Computed values

Compound	Symmetry	System	Functional	Remark	Result	expt.
SrTa2O6	Pnma	-	rev-vdW-DF2	-	lattice constant a 11.077 Å; lattice constant b 7.654 Å; lattice constant c 5.624 Å	a = 11.013, b = 7.632, c = 5.621 Å (diffraction, on the paper's own axes)
sigma-Ta₂Al	P4₂/mnm, tetragonal	-	HSEsol	-	volume 16.7 Å³ per atom	-
CeRhAs	Pnma, orthorhombic	-	OFR2	-	isotropic shear modulus 33.7 GPa; isotropic Young's modulus 92.0 GPa; isotropic Poisson's ratio 0.366; elastic constant C11 120 GPa; elastic constant C12 62.9 GPa; elastic constant C13 91.3 GPa	-
GdFeO₃ (gadolinium orthoferrite)	Pnma, orthorhombic	-	r²SCAN+rVV10	the highest polar mode's	TO phonon at Γ 542 cm⁻¹	-
RbSn₂Br₅	I4/mcm, tetragonal	-	r²SCAN+D4	-	volume 33.5 Å³ per atom	-
B20 cobalt monosilicide	P2₁3, cubic	-	GGA-PBE	-	energy of formation -0.60 eV per atom	formation enthalpy = -100 kJ/mol (298 K)
YAG (Y3Al5O12)	Ia-3d	-	r²SCAN+rVV10	-	highest phonon at Γ with LO-TO splitting 872 cm⁻¹	-
LaAl	Cmcm, orthorhombic	-	HSEsol	-	lattice constant a 9.374 Å; lattice constant b 7.734 Å; lattice constant c 5.713 Å	-
L21 Ni₂TiGa	-	-	revPBE	-	net moment 0.00 μB per atom	-
CdCl₂ (cadmium chloride)	R-3m, rhombohedral	-	r²SCAN0	-	calculated least direct gap 6.27 eV	band gap = 6.4 eV (single crystal, near-normal-incidence reflectance)
Lu₅In₃	P6₃/mcm, hexagonal	-	r²SCAN	-	energy of formation -0.45 eV per atom	-
monoclinic nickel tungstate	-	structure from r2SCAN with a Hubbard U correction	r²SCAN+U with independent particles and HSE06's gap, where absorption reaches 1 per μm	by direct transitions alone, 0.18 eV above the indirect gap	calculated optical gap 4.16 eV	optical gap = 3.0 eV (from a Tauc plot that assumes an indirect gap, at room temperature, by optical absorption, on a platelet of compacted powder)